Simulation summary

Within r²SCAN50, Li2InAlSe2S2 (C2) is found to have a theoretical band-gap energy of 5.59 eV.

As measured, unstrained Cu2GeSe3 (Imm2) has a band gap of 0.78 eV. Within WC, orthorhombic copper germanium selenide (-0.5% biaxial strain in the (010) plane) is found to have a theoretical band-gap energy of 0.00 eV.

magnesium hexafluorotitanate (MgTiF<sub>6</sub>) (Fm-3m) (on the lattice of MgZrF6) was studied in HSE06, where its theoretical band-gap energy equals 6.58 eV.

Experiment gives unstrained PbSe (cubic, Fm-3m) a band gap of 0.27 eV (300 K). Within rVV10, rock-salt PbSe (Fm-3m) (+6.75% shear strain between [110] and [001]) is found to have a theoretical band-gap energy of 0.00 eV.

Within HSE06, BaHfAs<sub>2</sub>O<sub>8</sub> (C2/m) (at 16 GPa) is found to have a theoretical band-gap energy of 5.71 eV.

CdAsO2Cl (P21/m) was studied in PBEsol+D3(BJ), where its theoretical band-gap energy equals 2.50 eV.

When unstrained ScS (Fm-3m) is measured, the band gap is 0 eV (a metal, no gap). B1 scandium monosulfide (-1.5% uniaxial strain along [001]) was studied in M06-SX, where its theoretical band-gap energy equals 0.00 eV.

In experiments on GeI2 (P-3m1), the band gap is 2.59 eV (optical measurement). Within GW (G0W0@PBE), germanium diiodide (GeI<sub>2</sub>) (R-3m) is found to have a theoretical band-gap energy of 2.75 eV.

MgSn (P-6m2) (on the lattice of InSn) was studied in rMS-RPBEl, where its theoretical band-gap energy equals 0.00 eV.

Within r2SCAN, cadmium metavanadate (CdV<sub>2</sub>O<sub>6</sub>) (Amm2) is found to have a theoretical band-gap energy of 2.08 eV.

Within GW (G0W0@r²SCAN), Na<sub>3</sub>H<sub>2</sub>F (I4/mmm) is found to have a theoretical band-gap energy of 7.12 eV.

Within HSE06, H4SnNI3 (R3) (on the lattice of H4SnNBr3) is found to have a theoretical band-gap energy of 1.17 eV.

Within revTPSS, HfZrSn<sub>2</sub>Se<sub>8</sub> (P-1) is found to have a theoretical band-gap energy of 0.00 eV.

Within MS-PBEl, Li<sub>2</sub>Nb<sub>2</sub>Se<sub>3</sub>Te (P3m1) is found to have a theoretical band-gap energy of 0.69 eV.

Within HSE06, Ti2AgAl3 (Cmmm) is found to have a theoretical band-gap energy of 0.00 eV.

Within M08-HX, RbC2N2Br (C2/m) (on the lattice of KC2N2Br) is found to have a theoretical band-gap energy of 8.40 eV.

As measured, GaP0.2As0.8 (alloy, F-43m) has a band gap of 1.65 eV (300 K, direct, electroreflectance). Within HSE06, ordered GaP<sub>0.2</sub>As<sub>0.8</sub> (I-4m2) is found to have a theoretical band-gap energy of 1.62 eV.

Within LDA, AgCu<sub>4</sub>In (F-43m) is found to have a theoretical band-gap energy of 0.00 eV.

ordered Ba<sub>0.5</sub>Ca<sub>0.5</sub> (P4/mmm) was studied in r2SCAN, where its theoretical band-gap energy equals 0.00 eV.

Pb<sub>2</sub>CdSnTe<sub>4</sub> (P4mm) (-2.4% biaxial strain in the (110) plane, other dimensions held) was studied in HSE06, where its theoretical band-gap energy equals 0.00 eV.

Within HSE06, Ag<sub>2</sub>CuAl<sub>6</sub> (P-3m1) is found to have a theoretical band-gap energy of 0.00 eV.

Within WC, Ga<sub>2</sub>Al<sub>2</sub>PAs<sub>3</sub> (Fmm2) is found to have a theoretical band-gap energy of 1.14 eV.

Within DD-RSH-CAM, monoclinic NO2 (P21/c) (at 6 GPa) is found to have a theoretical band-gap energy of 6.35 eV.

Measurements on CdSe (P63mc) find a band gap of 1.7 eV (bulk). Within HSE06, wurtzite CdSe (P63mc) is found to have a theoretical band-gap energy of 1.57 eV.

Within CAM-B3LYP, KBaSrO6I (R3) is found to have a theoretical band-gap energy of 7.02 eV.

Within HSE06, Sc<sub>3</sub>BiSeTe<sub>5</sub> (Cm) is found to have a theoretical band-gap energy of 1.28 eV.

When AlSb (F-43m) is measured, the band gap is 1.65 eV (indirect). aluminum antimonide (AlSb) (P4<sub>2</sub>/mnm) was studied in GLLB-SC, where its theoretical band-gap energy equals 1.55 eV.

Cs<sub>8</sub>AsPI<sub>2</sub> (C2/m) was studied in LAK (remark: doubtful: the gap is so narrow that the bands may be crossed or inverted), where its theoretical band-gap energy equals 0.03 eV.

Within PBEsol, AlBN<sub>2</sub> (Pmn2<sub>1</sub>) is found to have a theoretical band-gap energy of 4.00 eV.

Experimentally, Ta2Ge (phase not stated) has a band gap of 0 eV (a metal, no gap). Within LDA (VWN), Ta<sub>2</sub>Ge (I4/mmm) is found to have a theoretical band-gap energy of 0.00 eV.

BaPd<sub>2</sub>P<sub>4</sub> (I4/mmm) was studied in r²SCAN-L, where its theoretical band-gap energy equals 0.00 eV.

Measurements on SnO (P4/nmm) find a band gap of 0.7 eV (indirect, optical absorption). tin monoxide (SnO) (P2<sub>1</sub>3) was studied in SCAN0, where its theoretical band-gap energy equals 3.83 eV.